DFT results

compound; space group; theory; result; experiment
La2MgTiO6; P21/c; rev-vdW-DF2; "lattice parameter a 5.558 Å; lattice parameter b 5.601 Å; length of lattice vector c 9.622 Å; angle β between lattice vectors a and c 125.19 °"; a = 5.564 Å (powder XRD, on the paper's own axes)
wurtzite MgTe; -; revPBE+D3; "lattice parameter a 4.516 Å; length of lattice vector c 7.344 Å"; a = 4.529 Å (wurtzite)
tetragonal Cu2CoSnS4; No. 121; optB86b-vdW; "lattice parameter a 5.381 Å; length of lattice vector c 10.627 Å"; a = 5.396, c = 10.789 Å (X-ray powder diffraction)
hexagonal GeO2; -; B3LYP; "lattice parameter a 5.129 Å; length of lattice vector c 5.748 Å"; a = 4.987, c = 5.652 Å (alpha-quartz type, 300 K, diffraction)